Calculated properties

At the PBEsol level, Cu2NiAl (space group Fm-3m, No. 225) (on the lattice of Cu2NiSn) shows a N(E) within ~0.2 eV of E_F of 0.468 states/eV per atom, a mean Fermi velocity ⟨v_F⟩ of 7.297 10⁵ m/s and a maximum local spin moment of 0.000 Bohr magnetons.
According to r2SCAN, MnFe2Co2 (space group Fmmm, No. 69) (-3% biaxial strain in the (001) plane) has a N(E) within ~0.2 eV of E_F of 0.876 states/eV per atom, a DOS spin polarization near E_F of -11.22 % and a maximum local spin moment of 2.585 Bohr magnetons.
According to r2SCAN, WRu (space group P4/mmm, No. 123) has a N(E) within ~0.2 eV of E_F of 0.930 states/eV per atom and a mean Fermi velocity ⟨v_F⟩ of 6.269 10⁵ m/s.
At the PBEsol level, CuMnAs (space group Pmm2, No. 25) shows a N(E) within ~0.2 eV of E_F of 0.631 states/eV per atom, a DOS spin polarization near E_F of 11.61 % and a maximum local spin moment of 3.218 Bohr magnetons. In experiments on CuMnAs (Pnma), the ordered moment is 4.3 μB (for Mn, give or take 0.2, at 6 K, by neutron diffraction, on a single crystal of Cu₀.₉₈Mn₀.₉₆As).
At the r2SCAN+SOC level, LaAgBiSb (space group P4/nmm, No. 129) shows a N(E) within ~0.2 eV of E_F of 0.191 states/eV per atom.
According to PBEsol, In2GaSb3 (space group P3m1) (remark: doubtful) has a N(E) within ~0.2 eV of E_F of 0.038 states/eV per atom.
At the LDA level, perovskite MgCNi3 shows a N(E) within ~0.2 eV of E_F of 0.849 states/eV per atom.
According to PBEsol, B2 W0.5Mo0.5 has a N(E) within ~0.2 eV of E_F of 0.519 states/eV per atom, a mean Fermi velocity ⟨v_F⟩ of 6.433 10⁵ m/s, an arithmetic mean of the Voigt and Reuss shear moduli of 142.8 GPa, a VRH Young's modulus of 370.3 GPa, a stiffness matrix element C11 of 525.8 GPa and a stiffness matrix element C12 of 192.6 GPa.
According to optB88-vdW, a 2D sheet of HfSnTe4 has a N(E) within ~0.2 eV of E_F of 0.385 states/eV per atom.
According to PBEsol, Cu2HfVO4 (space group P4/mmm, No. 123) (at 4 GPa) has a N(E) within ~0.2 eV of E_F of 0.339 states/eV per atom, a DOS spin polarization near E_F of 35.88 % and a maximum local spin moment of 2.061 Bohr magnetons.
According to PW91, Ta2TiVC4 (space group C2/m, No. 12) (-1.2% uniaxial strain along [010]) has a N(E) within ~0.2 eV of E_F of 0.409 states/eV per atom.
At the WC level, Mo2HfCN2 (space group P3m1) shows a N(E) within ~0.2 eV of E_F of 0.472 states/eV per atom.
According to PBEsol, a 2D sheet of NiTe has a N(E) within ~0.2 eV of E_F of 0.984 states/eV per atom.
According to r2SCAN+D3(BJ), Ca2Pb3Si3 (space group P-4m2, No. 115) has a N(E) within ~0.2 eV of E_F of 0.342 states/eV per atom.
At the LDA level, InGa5P4 (space group R3m) shows a N(E) within ~0.2 eV of E_F of 0.065 states/eV per atom.
According to PBE, Ba2CuTeO6 (space group I4/mmm) has a N(E) within ~0.2 eV of E_F of 0.029 states/eV per atom, a DOS spin polarization near E_F of -50.35 % and a maximum local spin moment of 0.706 Bohr magnetons.